First-principles data

Task: estimate the PET-MAD-S 1.6 (machine-learned potential) result for BrCl$_{2}$K in P6$_{3}$/mmc, #194 (remark: without LO-TO splitting).
Answer: maximum zone-center phonon frequency (no LO-TO splitting) 275 1/cm

Task: estimate the PBEsol result for BeHg2Cd2S5 in Imm2 (remark: without LO-TO splitting).
Answer: maximum zone-center phonon frequency (no LO-TO splitting) 493 1/cm

Q: What does r2SCAN give for CdO$_{5}$SiSn in C2/c, #15 ([001] axis strained uniaxially by -1.6%) (remark: without LO-TO splitting)?
A: The maximum zone-center phonon frequency (no LO-TO splitting) is 960 1/cm.

Task: estimate the HSE06 result for the Pd-In-Sn-Bi compound PdIn$_{2}$SnBi in P3m1, #156 (constrained to the CuIn$_{2}$SnBi lattice) (remark: doubtful: a control may not isolate what it is meant to, or may not be quite as described; without LO-TO splitting).
Answer: maximum zone-center phonon frequency (no LO-TO splitting) 163 1/cm

Q: What does PBEsol give for Mg$_{2}$S$_{2}$Se$_{3}$Zn$_{3}$ in R3m, #160 (remark: without LO-TO splitting)?
A: The maximum zone-center phonon frequency (no LO-TO splitting) is 374 1/cm.

Task: estimate the MACE-MPA-0 (machine-learned potential) result for Mg3SnO in Pm-3m (remark: without LO-TO splitting).
Answer: maximum zone-center phonon frequency (no LO-TO splitting) 360 1/cm

Q: What does MACE-MPA-0 (machine-learned potential) give for CdS in R3m (+0.75% biaxial strain in the (0001) plane) (remark: without LO-TO splitting)?
A: The maximum zone-center phonon frequency (no LO-TO splitting) is 271 1/cm.
Experiment gives CdS (F-43m) a highest zone-centre phonon of 246 cm⁻¹ (film, 4.1 nm, 100 K, in situ resonant Raman).

Q: What does PBEsol give for the Y-Au-Ag compound Y$_{2}$AuAg in Amm2, #38 (remark: without LO-TO splitting)?
A: The maximum zone-center phonon frequency (no LO-TO splitting) is 159 1/cm.

Task: estimate the HSE06 result for the Co-Rh compound CoRh in Amm2, #38 (remark: doubtful: the run may have ended in a false, metastable or unconverged electronic or spin state; without LO-TO splitting).
Answer: maximum zone-center phonon frequency (no LO-TO splitting) 229 1/cm

Task: estimate the HSEsol result for B2 CoAl in Pm-3m (+4.5% shear strain between [001] and [110]) (remark: without LO-TO splitting).
Answer: maximum zone-center phonon frequency (no LO-TO splitting) 386 1/cm

Task: estimate the CHGNet 0.3.0 (machine-learned potential) result for YGe$_{3}$ (yttrium germanide) in Cmcm, #63 (+2% strain along [010], no Poisson relaxation) (remark: without LO-TO splitting).
Answer: maximum zone-center phonon frequency (no LO-TO splitting) 183 1/cm

Task: estimate the r2SCAN result for FInO$_{3}$Sr$_{2}$ in P4/nmm, #129 (remark: without LO-TO splitting).
Answer: maximum zone-center phonon frequency (no LO-TO splitting) 657 1/cm

Task: estimate the PET-OMAD-S (machine-learned potential) result for Ba$_{2}$TiTaO$_{6}$ (barium titanium tantalum oxide) in P4/mmm, #123 (remark: without LO-TO splitting).
Answer: maximum zone-center phonon frequency (no LO-TO splitting) 605 1/cm

Task: estimate the PBEsol result for MnCrB$_{2}$ (manganese chromium boride) in Amm2, #38 (constrained to the WCrB$_{2}$ lattice) (remark: without LO-TO splitting).
Answer: maximum zone-center phonon frequency (no LO-TO splitting) 689 1/cm

Task: estimate the r2SCAN result for ZnTl2Se4 in P-42m (remark: without LO-TO splitting).
Answer: maximum zone-center phonon frequency (no LO-TO splitting) 200 1/cm

Q: What does PBEsol give for In3Ga2P3As2 in Imm2 (+1% biaxial strain in the (001) plane) (remark: without LO-TO splitting)?
A: The maximum zone-center phonon frequency (no LO-TO splitting) is 332 1/cm.

Q: What does r2SCAN give for the Nb-Mo-Ru compound Nb$_{3}$MoRu$_{2}$ in Cmmm, #65 (+1.5% biaxial (001) strain at constant perpendicular cell length) (remark: without LO-TO splitting)?
A: The maximum zone-center phonon frequency (no LO-TO splitting) is 232 1/cm.

Task: estimate the PET-MAD-S 1.6 (machine-learned potential) result for the Ba-Cu-In compound BaCu$_{3}$In in I4mm, #107 (constrained to the BaAg$_{3}$In lattice) (remark: without LO-TO splitting).
Answer: maximum zone-center phonon frequency (no LO-TO splitting) 143 1/cm

Task: estimate the PET-OMat-S (machine-learned potential) result for InGa3N3As in P3m1 (remark: without LO-TO splitting).
Answer: maximum zone-center phonon frequency (no LO-TO splitting) 584 1/cm

Task: estimate the HSE06 result for the Nb-Ag compound NbAg$_{4}$ in I4/m, #87 (remark: without LO-TO splitting).
Answer: maximum zone-center phonon frequency (no LO-TO splitting) 180 1/cm

Task: estimate the HSE06 result for L21 AlCo$_{2}$Fe ((001) in-plane biaxial strain of -2%) (remark: without LO-TO splitting).
Answer: maximum zone-center phonon frequency (no LO-TO splitting) 365 1/cm

Task: estimate the HSE06 result for the Ca-Ti-Ir compound CaTi$_{2}$Ir$_{2}$ in I4/mmm, #139 (remark: without LO-TO splitting).
Answer: maximum zone-center phonon frequency (no LO-TO splitting) 306 1/cm

Q: What does r2SCAN give for orthorhombic strontium zirconium trioxide in Pnma, #62 ([010]–[100] shear strain: +2.25%) (remark: without LO-TO splitting)?
A: The maximum zone-center phonon frequency (no LO-TO splitting) is 788 1/cm.

Q: What does PET-OMAD-S (machine-learned potential) give for indium orthoarsenate in Cmcm, #63 (remark: without LO-TO splitting)?
A: The maximum zone-center phonon frequency (no LO-TO splitting) is 872 1/cm.